Formula & Space group & System & Theory & Remark & Result & lab value \\
\hline
monoclinic Ca$_4$MgZnO$_6$ & C2/m & - & r²SCAN & - & cell volume per atom 12.3 A^3/atom & - \\
GdGaO3 & C2/m & - & vdW-DF-cx+U & - & net magnetization 1.40 μB/atom & - \\
V6CuPd & Pm-3 & - & LDA & - & cell volume per atom 12.6 A^3/atom & - \\
rhombohedral B$_7$P$_2$As$_3$Sb$_2$ & R3m & - & GGA-PBEsol & - & K$_0$ 133 GPa & - \\
orthorhombic YVO$_4$ & Cmcm & - & LDA & - & cell volume per atom 14.1 A^3/atom & YVO4 (I41/amd): volume = 13.28 Å³/atom (diffraction) \\
CaRh3SiGe & P-6m2 & - & GGA-PBEsol & - & K$_0$ 161 GPa & - \\
tetragonal Zr$_3$In$_2$Zn & P4/mmm & - & GGA-PBEsol & - & N(E) within ~0.2 eV of E$_F$ 0.708 states/eV per atom; Voigt–Reuss–Hill shear modulus 51.03 GPa; Hill-averaged Young's modulus 132.0 GPa; elastic stiffness constant C$_{11}$ 161.3 GPa; elastic stiffness constant C$_{12}$ 70.41 GPa; elastic stiffness constant C$_{13}$ 86.30 GPa & - \\
monoclinic LuScAu$_2$O$_6$ & P2/m & (100) plane strained biaxially by +3% & r²SCAN & - & lowest optical phonon frequency at Γ (imaginary shown as negative) 57.77 cm^-1 & - \\
trigonal ordered InP$_{0.5}$As$_{0.5}$ & P3m1 & (0001) plane strained biaxially by -2.4% & HSEsol & - & calculated minimum direct energy gap 0.729 eV & - \\
orthorhombic V$_2$TiMoS$_8$ & Pmm2 & - & optB86b-vdW & - & N(E) within ~0.4 eV of E$_F$ 0.526 states/eV per atom; spin polarisation near the Fermi level 15.17 %; largest atomic spin magnetic moment 0.766 μB & - \\
tetragonal CuRh$_3$ & P4/mmm & - & r²SCAN & - & phonon resistivity ρ$_{ph}$ perpendicular to c at T = 300 K 6.057 μΩ-cm; c-axis resistivity due to electron-phonon scattering at 300 K 7.573 μΩ-cm; λ$_e$-ph 0.226; mean free path of electrons at 300 K 10.52 nm & - \\
monoclinic Sr$_2$TaNbF$_{14}$ & Pm & (001) plane strained biaxially by -1.5% & r²SCAN & - & strain energy 2.056 meV/atom; ⟨σ$_∥$⟩ (tension positive) -1.684 GPa & - \\
monoclinic NiW$_3$B$_4$ & Cm & applied [100]–[010] shear of +1.8% & r2SCAN+rVV10 & - & N(E) within ~0.2 eV of E$_F$ 0.342 states/eV per atom; strain energy 1.978 meV/atom; τ 3.549 GPa & - \\
tetragonal Sr$_2$PtH$_4$ & I4/mmm & - & r²SCAN & - & hole eff. mass (directional harmonic avg.) 0.523 mₑ & - \\
tetragonal PbHg$_3$S$_4$ & I$\bar{4}$2m & - & MACE-MPA-0 (machine-learned potential) & - & Voigt–Reuss–Hill shear modulus 2.70 GPa; Hill-averaged Young's modulus 7.92 GPa; elastic stiffness constant C$_{11}$ 46.54 GPa; elastic stiffness constant C$_{12}$ 35.55 GPa; elastic stiffness constant C$_{13}$ 35.09 GPa; elastic stiffness constant C$_{33}$ 43.44 GPa & - \\
Ag2CdGeSe3Te & Cm & +1.6% biaxial strain in the (010) plane & vdW-DF2 & - & cell volume per atom 32.1 A^3/atom & - \\
CaRu2Ga3 & P6/mmm & - & r²SCAN & doubtful: the average over energy may be far from the value at the Fermi level itself, and can even change the other way & N(E) within ~0.2 eV of E$_F$ 0.757 states/eV per atom & - \\
tetragonal TiCu$_2$Al$_2$ & I4/mmm & - & WC & - & N(E) within ~0.2 eV of E$_F$ 0.407 states/eV per atom; spin polarisation near the Fermi level 15.57 %; largest atomic spin magnetic moment 0.550 μB & - \\
tetragonal ordered Sr$_{1.5}$Ca$_{0.5}$Li & P4/mmm & constrained to the Sr$_3$CaZn$_2$ lattice & HSE06 & - & N(E) within ~0.2 eV of E$_F$ 0.864 states/eV per atom & - \\
hexagonal TiGe$_2$ & P6$_2$22 & - & GGA-PBEsol & - & lowest optical phonon frequency at Γ (imaginary shown as negative) 102.7 cm^-1 & - \\
monoclinic Ba$_2$Rh$_2$Si$_3$Ge$_3$ & C2 & -1.5% uniaxial strain parallel to [001] & BEEF-vdW & - & N(E) within ~0.2 eV of E$_F$ 0.432 states/eV per atom; strain energy 1.683 meV/atom; uniaxial stress (tension positive) -1.629 GPa & - \\
AuAg3 & I4/mmm & -2% biaxial strain in the (001) plane & EAM (force field) & - & cell volume per atom 16.6 A^3/atom & - \\
hexagonal PtZn$_2$Ga & P6$_3$/mmc & - & PET-OMat-S (machine-learned potential) & without LO-TO splitting & highest Γ-point phonon frequency 221 cm^-1 & - \\
cubic IrSb$_3$ & Im$\bar{3}$ & - & r²SCAN & without LO-TO splitting & highest Γ-point phonon frequency 210 cm^-1 & - \\